DFT results

We ran r2SCAN on Mg2ZnSe2Te (I-4m2, No. 119) and found that its formation energy is -1.09 eV atom⁻¹.
We ran PBEsol on Sc2TiC2 (C2/c, No. 15) (lattice fixed to that of Sc2VC2) (remark: doubtful) and found that its electron-phonon mass enhancement parameter λ is 0.276 and its 300 K electron mean free path is 5.291 nm.
We ran PBEsol on HfAuCuIn (F-43m, No. 216) (lattice fixed to that of HfPdCuIn) and found that its density of electronic states g(E) within roughly 0.2 eV on either side of the Fermi level is 0.318 states/eV per atom and its average v_F is 7.273 10⁵ m/s.
We ran r2SCAN on CoPt5Ni2 (I4/mmm) and found that its formation energy is -0.13 eV atom⁻¹.
We ran HSE06 on HfRuTiSi2 (I-4m2, No. 119) and found that its theoretical energy gap is 0.00 eV.
When ordered CaZnS1.5Se0.5 (Pm, No. 6) is calculated with r2SCAN, the m_h* (harmonic average over directions) is 0.608 m_e.
When WRu2Ni (I4/mmm, No. 139) (lattice fixed to that of WCo2Ni) is calculated with SevenNet-0 (machine-learned potential) (remark: without LO-TO splitting), the maximum zone-center phonon frequency (no LO-TO splitting) is 277 cm^-1.
We ran r2SCAN on CrAlCl6 (R-3, No. 148) and found that its magnetic moment is 0.38 μB per atom.
When Ca4MgTe4S (Immm, No. 71) is calculated with HSE06, the maximum phonon frequency at Γ (simulation cell) is 269.1 cm^-1.
We ran r2SCAN on LaScO3 (P-6m2, No. 187) and found that its theoretical minimum direct band gap is 2.408 eV. When LaScO3 (Pnma) is measured, the band gap is 6.0 eV (onset of optical conductivity).
We ran HSE06 on ZnAl4Sb4S (R3m, No. 160) ([0001], [1-100] shear strain component = +3.38%) and found that its theoretical energy gap is 1.08 eV.
When Pd3SeS5 (R3) is calculated with r2SCAN+D3(BJ), the atomic volume is 17.8 Å^3/atom.
When HfIn3N4 (Pm-3m, No. 221) (+1.6% biaxial strain parallel to (110)) is calculated with GFN1-xTB (tight binding), the atomic volume is 14.9 Å^3/atom.
When TiGa2Al (I-4m2, No. 119) is calculated with PBEsol, the Debye temperature from elastic wave velocities is 510.9 K.
When K2O (P42/mnm) is calculated with r2SCAN, the formation energy is -1.12 eV atom⁻¹. As measured, K2O (cubic, Fm-3m) has a formation enthalpy of -363 kJ/mol.
We ran r2SCAN on Al4Sb3Se (Pmm2, No. 25) (lattice fixed to that of Sc4Sb3Se) and found that its theoretical energy gap is 0.00 eV.
When KLiSe (P4/nmm, No. 129) (under 3 GPa pressure) is calculated with WC, the theoretical energy gap is 2.90 eV.
When Ba2NF (R-3m, No. 166) (+1.6% biaxial strain parallel to (0001)) is calculated with r2SCAN, the lattice strain Δd/d_0 of the (0001) planes is -1.571 %.
When zinc-blende InSb (F-43m) (-1% uniaxial strain along [110]) is calculated with PBEsol, the directionally averaged lattice thermal conductivity κ_L at 300 K is 13.69 W/mK and the average lattice thermal conductivity of the isotopically pure crystal at 300 K is 13.78 W/mK. In the lab, unstrained InSb (F-43m) shows a thermal conductivity of 18 W/(m K) (300 K).
When Mg2Cd2SeS3 (Imm2) is calculated with PBEsol, the longitudinal wave velocity of the polycrystalline aggregate is 5.267 km/s, the polycrystalline transverse sound velocity is 2.952 km/s and the Debye temperature from elastic wave velocities is 364.3 K.
When ordered Ba0.5Sr0.5Mg2InGa (Amm2, No. 38) is calculated with MS0, the formation energy is -0.35 eV atom⁻¹.
When Pt2CuZn (I4/mmm, No. 139) is calculated with PBEsol, the bulk modulus K is 214 GPa.
We ran r2SCAN on Al2CS (P-4m2) and found that its CBM effective mass is 0.27 m_e.
When Hf8Co2MgAg (I4/mmm, No. 139) is calculated with LDA (remark: doubtful: it includes the strain energy of another functional's geometry), the formation energy is -0.14 eV atom⁻¹.
When HgZrPd (P4/nmm, No. 129) is calculated with PBEsol, the atomic volume is 19.0 Å^3/atom.
When Nb2PtPd (I4/mmm, No. 139) is calculated with r2SCAN, the formation energy is -0.52 eV atom⁻¹.
When In3AlSb2As2 (R3m) (+2.4% biaxial strain in the (0001) plane) is calculated with r2SCAN, the length of lattice vector a is 4.507 Å, the length of lattice vector c is 42.73 Å, the mass density is 5.070 g/cm3, the mean NN distance is 2.666 Å, the min. Sb–1NN distance is 2.795 Å and the maximum distance from Sb to its first-shell neighbors is 2.833 Å.
We ran r2SCAN on Cr2P2O7 (C2/m, No. 12) (remark: not the ground state) and found that its mass density is 3.574 g/cm3, its mean NN distance is 1.612 Å, its length of lattice vector a is 7.067 Å, its cell length b is 8.421 Å, its length of lattice vector c is 4.585 Å and its lattice parameter β (conventional cell) is 108.8 deg.
When CdTlGaSe2Te2 (C2, No. 5) is calculated with r2SCAN50+SOC, the theoretical minimum direct band gap is 3.047 eV.
When Li2SiS3 (Cc, No. 9) is calculated with HSE06 (remark: without LO-TO splitting), the maximum zone-center phonon frequency (no LO-TO splitting) is 601 cm^-1.
When Ba2FeSbO6 (Fm-3m, No. 225) is calculated with r2SCAN-L (remark: not the ground state), the formation energy is -2.26 eV atom⁻¹.
We ran AM05 on MoPt2Ag (P4/mmm, No. 123) (remark: doubtful: it includes the strain energy of another functional's geometry) and found that its formation energy is -0.23 eV atom⁻¹.